Simulation summary

## ordered In0.5Ga1.5O3 (R-3), R-3-ordered, unlike-pair fraction 50%
PBEsol results
density: 6.665 g/cm³
mean distance to the nearest neighbour: 1.960 Å
lattice constant a: 5.133 Å
lattice constant c: 27.51 Å

## Al3P2As (Imm2), +2.4% biaxial strain in the (001) plane
GFN1-xTB (tight binding) results
volume: 22 Å³/atom

## ordered W0.25Mo0.75S2 (P-6m2), uniaxially strained by -1.5% along [11-20]
LDA results
theoretical smallest direct gap: 1.616 eV

## t-zirconium dioxide
PBE results
electron effective mass: 0.81 m_e

## CuIn2GeO6 (P-6m2), biaxially strained by +3% in the (11-20) plane
r²SCAN results
magnetic moment: 0.1 μB/atom

## ordered W0.25Mo0.75O3 (Pm)
r²SCAN+rVV10 results
theoretical band gap: 1.7 eV

## iridium cobalt palladium silicide IrCo2PdSi4 (Pm)
MACE-MPA-0 (machine-learned potential) results
bulk modulus: 174 GPa

## indium gallium aluminum oxide InGaAl2O6 (Cm)
SevenNet-0 (machine-learned potential) results
lowest optical phonon at the zone centre (negative if imaginary): 71.01 cm⁻¹

## TiTa2Nb2Ru5 (P4/mmm)
PBE results
density of states within about 0.2 eV of the Fermi level: 0.916 states/eV per atom

## CuBiAsCl (P3m1)
revPBE+D3 results
theoretical band gap: 0.7 eV

## cesium sodium selenide CsNaSe (F-43m)
PBE+D3(BJ)+SOC results
volume: 38 Å³/atom
experiment: CsNaSe (P4/nmm): volume 33.56 Å³/atom (diffraction)

## ordered Ga0.625Al0.375N (P3m1)
r²SCAN+SOC results
theoretical smallest direct gap: 2.964 eV

## WSiC2 (P3m1), P3m1-ordered, unlike-pair fraction 25%
SevenNet-l3i5 (machine-learned potential) results
energy relative to the P63mc order: -54.18 meV/atom

## 2H-indium(III) arsenide
r²SCAN+SOC results
remark: doubtful: the gap is so narrow that the bands may be crossed or inverted
theoretical band gap: 0.1 eV
experiment: InAs (wurtzite, P63mc): band gap 0.48 eV (nanostructure, 10 K, polarized photocurrent spectroscopy)

## rubidium indium hydride RbInH4 (I-4m2)
r²SCAN+D3(BJ) results
remark: doubtful: it includes the strain energy of another functional's geometry
formation energy: -0.1 eV/atom

## InSb3Se6 (R3m)
r²SCAN results
remark: doubtful: the gap is so narrow that the bands may be inverted
hole mass (harmonic mean over directions): 0.335 m_e

## Mo3VS7Se (Cm), under 4 GPa pressure
PBE+D3(BJ) results
lattice constant a: 23.69 Å
lattice constant b: 3.128 Å
lattice constant c: 5.418 Å
density: 5.455 g/cm³
mean distance to the nearest neighbour: 2.368 Å
shortest distance from Se to its first shell of neighbours: 2.447 Å

## ordered Hf1.5Zr0.5N (Imma)
r²SCAN results
remark: doubtful: it includes the strain energy of another functional's geometry
formation energy: -1.4 eV/atom

## chromium molybdenum nitride CrMoN2 (P-6m2)
LDA results
remark: not the ground state
volume: 9 Å³/atom

## Ruddlesden-Popper Sr2SnO4 (I4/mmm), -1% biaxial strain in the (100) plane
B3LYP results
theoretical smallest direct gap: 5.425 eV
experiment: unstrained Sr2SnO4 (Cmce): optical gap 4.6 eV (roughly, at an unstated temperature, by optical absorption)

## ordered In0.75Ga0.25Sb (R3m)
MACE-MPA-0 (machine-learned potential) results
remark: without LO-TO splitting
highest zone-center phonon: 190 cm-1

## MnCo3 (P4/mmm), -2% biaxial strain in the (001) plane
revPBE results
density of states within about 0.2 eV of the Fermi level: 0.823 states/eV per atom
mean Fermi velocity: 2.750 10⁵ m/s
spin polarisation near the Fermi level: -55.70 %
largest spin moment on one atom: 3.284 μB
energy relative to the unstrained cell: 6.630 meV/atom
mean in-plane stress, positive in tension: -4.003 GPa
experiment: unstrained Co0.75Mn0.25 (alloy, Fm-3m): ordered moment 0.6 μB (for Co, average moment)

## EuFe4P2 (P42/mnm)
PBE+U results
lattice constant a: 7.175 Å
lattice constant c: 3.631 Å

## SiVN2F2 (Pm)
PBEsol results
largest spin moment on one atom: 0.664 μB

## MnFeCo2Ni4 intermetallic (Pmm2), uniaxially strained by +2% along [100]
MEAM (force field) results
energy relative to the unstrained cell: 1.984 meV/atom
uniaxial stress, positive in tension: 2.866 GPa

## TaNb2W4Al (P4/mmm), +3.6% biaxial strain in the (110) plane
PBE results
volume: 17 Å³/atom

## TiTaWVC2 (Pm), uniaxially strained by +2.25% along [100]
PBE results
density of states within about 0.4 eV of the Fermi level: 0.497 states/eV per atom
energy relative to the unstrained cell: 6.934 meV/atom
uniaxial stress, positive in tension: 8.041 GPa

## NiAs-type aluminium phosphide (P63/mmc)
HSE06 results
theoretical band gap: 0.0 eV
experiment: AlP (zincblende, F-43m): band gap 2.4 eV (indirect)

## orthorhombic germanium monoselenide, uniaxially strained by +0.75% along [001]
LDA results
hole mass (harmonic mean over directions): 1.167 m_e

## zinc-blende CdTe (F-43m), +0.75% biaxial strain in the (001) plane
PET-OMAD-S (machine-learned potential) results
remark: without LO-TO splitting
highest zone-center phonon: 143 cm-1
experiment: unstrained CdTe (F-43m): highest zone-centre phonon 141 cm⁻¹ (Raman scattering)

## As2Te3 (C2/m), +1.6% uniaxial strain along [100], other dimensions held
PBE+D3(BJ) results
remark: doubtful: the gap is so narrow that the bands may be inverted
hole mass (harmonic mean over directions): 0.117 m_e
experiment: unstrained As2Te3 (C2/m): hole mass 0.5 m_e

## zinc-blende ZnS (F-43m), -2.4% biaxial strain in the (001) plane
PBE results
theoretical smallest direct gap: 2.033 eV
experiment: ZnS (sphalerite, F-43m): band gap 3.8 eV (p-type)